SnSiO₄ (Cmmm), on the lattice of SnGeO4 / DFT (PBE) / shear modulus (VRH average): 79.23 GPa / Hill-averaged Young's modulus: 196.8 GPa
NiPt₃Ge₂Si₂ (Pm) / PET-OMat-S (machine-learned potential) / bulk modulus K: 149 GPa
gallium lutetium oxide (Ga₃LuO₆) (Cm) / PBE+D3(BJ) (remark: doubtful) / directionally averaged hole effective mass (harmonic mean): 0.905 m0
SiO₂ (P6₂22), at 6 GPa / Vashishta (force field) / average volume per atom: 12.1 Å³/atom [lab value: SiO2 (P6222) at ambient pressure: volume 13.23 Å³/atom (diffraction)]
AuSbPCl (P3m1), on the lattice of AuSbAsCl / PBE+D3(BJ) (remark: doubtful) / mean density of states in a window of roughly ±0.2 eV centred on EF: 0.389 states/eV per atom
NbTaC2 (R-3m) / DFT (PBE) / mean density of states in a window of roughly ±0.2 eV centred on EF: 0.359 states/eV per atom
cobalt nickel silicide (CoNi₂Si₆) (Immm), +2% uniaxial strain along [100] / GFN1-xTB (tight binding) / ΔE vs. the undeformed cell: 1.373 meV/atom / stress along the uniaxial loading direction (positive for tension): 1.550 GPa
titanium niobium nickel silicide (TiNbNi₂Si₄) (P2/m) / MACE-MPA-0 (machine-learned potential) / enthalpy of formation: -0.47 eV/atom
D022 Al₃Nb / DFT-LDA / D_calc: 4.714 g cm⁻³ / ⟨dNN⟩: 2.682 Å / a-axis length: 3.794 Å / c lattice constant: 8.510 Å / average distance from the Nb site to its 12 nearest neighbors: 2.794 Å [lab value: a = 3.845, c = 8.601 Å (D0_22); Al3Nb (DO22, I4/mmm): density 4.5 g/cm³ (approximate)]
Lu₃C₂I (P3̄m1) / PET-OMAD-S (machine-learned potential) / enthalpy of formation: -0.66 eV/atom
YNa₅Se₂S₂ (P2₁) / PET-OMat-S (machine-learned potential) / average volume per atom: 26.3 Å³/atom
indium telluride (InTe), two-dimensional (2D) nanosheet / DFT (PBEsol) / average in-plane Young's modulus Y2D: 43.49 N/m
tin oxide (SnO₂) (P1) / PBE0@PBE / calculated energy gap: 4.73 eV [lab value: SnO2 (P42/mnm): band gap 3.7 eV (n-type)]
In₂NAs (P4̄m2) / PBEsol+D3 / lowest zone-centre optic mode frequency (negative when imaginary): 58.72 cm⁻¹
sodium manganese fluoride (NaMnF₃) (Pm3̄m) / DFT (PBE) (remark: not the ground state) / D_calc: 3.042 g cm⁻³ / ⟨dNN⟩: 2.270 Å / a-axis length: 4.192 Å / average distance from the Na site to its 12 nearest neighbors: 2.964 Å [lab value: NaMnF3 (Pnma): density 3.492 g/cm³ (X-ray density)]
Li-Rh-Cu-Bi compound LiRhCuBi (F4̄3m), on the lattice of LiRhPdBi / PW91 / calculated energy gap: 0.00 eV
Nb-Al compound NbAl₅ (P3̄m1) / PET-MAD-S 1.6 (machine-learned potential) / enthalpy of formation: -0.03 eV/atom
ZrTaSe4, sheet, +1.6% biaxial strain in its plane / DFT (PBE) / work function: 4.94 eV
magnesium cadmium fluoride (MgCdF₄) (Cmmm), -3% biaxial strain in the (010) plane / DFT-LDA / ΔE vs. the undeformed cell: 21.30 meV/atom / mean in-plane normal stress in the tension-positive convention: -9.617 GPa
Ni2GeSi (P21/m), -1% biaxial strain in the (001) plane / MACE-MPA-0 (machine-learned potential) / ΔE vs. the undeformed cell: 1.748 meV/atom / mean in-plane normal stress in the tension-positive convention: -2.191 GPa
2H-AgInO2 (P63/mmc), -3% biaxial strain in the (0001) plane, other dimensions held / DFT-LDA (remark: doubtful: the gap is so narrow that the bands may be inverted) / directionally averaged hole effective mass (harmonic mean): 1.054 m0
Al2PAs (P-4m2) / PET-OMAD-S (machine-learned potential) / shear modulus (VRH average): 38.52 GPa / Hill-averaged Young's modulus: 98.87 GPa / second-order elastic constant C11: 137.0 GPa / second-order elastic constant C12: 33.91 GPa / second-order elastic constant C13: 58.67 GPa / second-order elastic constant C33: 108.2 GPa
hafnium zirconium silicide (Hf₃Zr₅Si₈) (Pm) / DFT (PBE) / D_calc: 7.198 g cm⁻³ / ⟨dNN⟩: 2.603 Å / a-axis length: 6.972 Å / unit-cell parameter b: 3.803 Å / c lattice constant: 10.58 Å / angle β between the conventional lattice vectors a and c: 90.03 degrees
Al₃PAs₂ (Cc) / PBE+D3 (remark: doubtful) / electron effective mass m*: 0.32 m0